DFT results

r2SCAN gives hexagonal CaAuSb (P6_3mc) a volume of 25.1 A^3/atom. As measured, CaAuSb (P63/mmc) has a volume of 23.85 Å³/atom (diffraction). r2SCAN predicts that monoclinic Ti5O9(OH)2 (C2) has a volume of 10.5 A^3/atom. r2SCAN predicts that rhombohedral CdSnO3 (cadmium metastannate) (R3c) has a volume of 12.4 A^3/atom. r2SCAN+rVV10 predicts that hexagonal Nb2PN (P6_3/mmc) has a volume of 13.4 A^3/atom. r2SCAN+rVV10 gives cubic cesium tin tribromide (Pm-3m) a volume of 38.5 A^3/atom. r2SCAN predicts that hexagonal Zr3Mo2Al3B (P6_3/mcm) has a volume of 16.7 A^3/atom. HSE06+D3 gives orthorhombic InI (indium(I) iodide) (Cmcm) a volume of 34.7 A^3/atom. In experiments on InI (Cmcm), the volume is 37.20 Å³/atom (diffraction). r2SCAN predicts that TlScO2 (Pmn21) has a volume of 16.5 A^3/atom. LDA predicts that orthorhombic AuBiSbAs5P8 (Pnma) has a volume of 23.1 A^3/atom. r2SCAN predicts that TaV2Os (Fm-3m) has a volume of 14.3 A^3/atom. r2SCAN predicts that tetragonal Al4SiC4 (I4/m) has a volume of 11.6 A^3/atom. As measured, Al4SiC4 (P63mc) has a volume of 11.20 Å³/atom (298 K, diffraction). r2SCAN+rVV10 predicts that rhombohedral NaAlTe2 (R-3m) has a volume of 26.7 A^3/atom. r2SCAN+rVV10 gives tetragonal BaCuSF (barium copper sulfur fluoride) (P4/nmm) a volume of 18.7 A^3/atom. r2SCAN predicts that La2O2(SO4) (C2/c) has a volume of 13.8 A^3/atom. r2SCAN+rVV10 predicts that hexagonal RbPdTlH2 (P-6m2) has a volume of 21.6 A^3/atom. r2SCAN predicts that tetragonal TiOF2 (titanium oxydifluoride) (I4cm) has a volume of 13.9 A^3/atom. r2SCAN+rVV10 gives rhombohedral Sn3IrBO3 (R3) a volume of 16.7 A^3/atom. r2SCAN gives tetragonal TbPd2Ge2 (I4/mmm) a volume of 18.2 A^3/atom. r2SCAN+rVV10 predicts that A-type yttria (P-3m1) has a volume of 13.4 A^3/atom. When Y2O3 (Ia-3) is measured, the volume is 14.87 Å³/atom (diffraction). r2SCAN+rVV10 predicts that cubic Tl2SBr6 (Fm-3m) has a volume of 29.1 A^3/atom. r2SCAN gives tetragonal SrPt2Cd2 (I4/mmm) a volume of 22.6 A^3/atom. PBEsol gives rhombohedral As3P (R3m) a volume of 19.6 A^3/atom. HSE06 gives orthorhombic LiHf2N3 (Cmcm) a volume of 13.3 A^3/atom. r2SCAN predicts that orthorhombic Sr2Pd2Cd (Immm) has a volume of 25.4 A^3/atom. HSE06 predicts that tetragonal ordered In0.5Al0.5S (I-42d) has a volume of 25.1 A^3/atom. PBEsol predicts that rhombohedral Li2Mg2In (R3m) has a volume of 19.9 A^3/atom. r2SCAN predicts that hexagonal CaAlGe (P-6m2) has a volume of 22.8 A^3/atom. r2SCAN predicts that monoclinic Rb2NaLu3F12 (P2_1/m) has a volume of 17.9 A^3/atom. r2SCAN predicts that orthorhombic BeO (beryllia) (Pnma) has a volume of 7.7 A^3/atom. When BeO (P63mc) is measured, the volume is 6.90 Å³/atom (diffraction). PBEsol gives Nb2In7C (R-3m) a volume of 21.3 A^3/atom. r2SCAN+D4 gives LiI·H2O (Pmma) a volume of 15.3 A^3/atom. r2SCAN predicts that orthorhombic CsHfF5 (Cmm2) has a volume of 17.1 A^3/atom.